cesium strontium cadmium chloride (Cs$_2$SrCdCl$_6$) (Fm$\bar{3}$m) / PET-OMAD-S (machine-learned potential) / bulk elastic modulus: 28 GPa
VRh2Ga (Fm-3m) / DFT (LDA) / net spin moment: 0.34 μB per atom
zinc blende ZnO, -1.2% uniaxial deformation along [001] / Tersoff (force field) / volume per atom: 11.8 Å³/atom [experiment: unstrained ZnO (P63mc): volume = 11.90 Å³/atom (293 K, diffraction)]
InAl$_4$P$_3$N$_2$ (R3m) / AM05 (remark: doubtful: it includes the strain energy of another functional's geometry) / E$_{form}$: -0.40 eV per atom
In$_2$S$_2$Te (I4$_1$md) / DFT-PBEsol / bulk elastic modulus: 16 GPa
La$_2$Hf$_2$O$_7$ (lanthanum hafnate) (C2/m) / DFT-PBEsol / volume per atom: 17.8 Å³/atom
intermetallic MgTaAu$_2$ (P4/mmm), fixed MgTaIr$_2$ cell / DFT-PBEsol / ab-plane electron-phonon resistivity at 300 K: 11.21 uOhm cm / phonon contribution to the c-axis resistivity at 300 K: 18.74 uOhm cm / λ: 0.496 / electron mean free path at 300 K: 7.351 nm
Cu2Au2SnPbO4 (C2) / DFT-PBEsol / volume per atom: 15.4 Å³/atom
α-PbBiVO$_5$, -1.5% uniaxial deformation along [001] / DFT (r2SCAN) / calculated E$_g$ (direct): 3.102 eV
ordered RaBe$_2$As$_{0.5}$P$_{1.5}$ (Amm2) / DFT (r2SCAN) / average electron effective mass: 0.48 mₑ
cubic titanium trifluoride / MS1 / N(E) within ~0.2 eV of E$_F$: 0.591 states/eV per atom / average band velocity magnitude at E$_F$: 2.439 10⁵ m/s / spin polarisation near the Fermi level: 100 % / largest on-site spin moment: 0.949 μB
Ag2Ga2STe3 (C2), at 1.5 GPa / sX-LDA / volume per atom: 26.7 Å³/atom
intermetallic SrPd$_2$Al$_3$ (P6/mmm), fixed SrCu$_2$Al$_3$ cell / MS-B86bl / N(E) within ~0.2 eV of E$_F$: 0.595 states/eV per atom
RbSrRhF6 (P312) / DFT-PBEsol / Voigt–Reuss–Hill shear modulus: 18.10 GPa / VRH Young's modulus: 48.79 GPa / elastic stiffness c11: 81.60 GPa / elastic stiffness c12: 52.19 GPa / elastic stiffness c13: 42.68 GPa
calcium magnesium phosphide (CaMg$_2$P$_2$) (P$\bar{3}$m1) / PBEsol on HSE06 bands with spin–orbit coupling / one-third of the trace of the electron mobility tensor at 300 K: 88.77 cm²/Vs / basal-plane electron mobility at 300 K: 119.9 cm²/Vs / 300 K electron mobility along the crystallographic c-axis: 26.58 cm²/Vs / Tr(μ$_h$)/3 at T = 300 K: 88.85 cm²/Vs / basal-plane hole mobility at 300 K: 49.13 cm²/Vs / mobility of holes in the c direction at 300 K: 168.3 cm²/Vs
ordered Si$_{0.5}$Ge$_{0.5}$ (Imm2) / evGW0@r2SCAN / calculated E$_{gap}$: 0.50 eV [experiment: Si0.5Ge0.5 (alloy, amorphous): optical gap = 1.45 eV (film, hydrogenated a-Si,Ge:H, about 50 at.% Ge, glow discharge, Tauc plot)]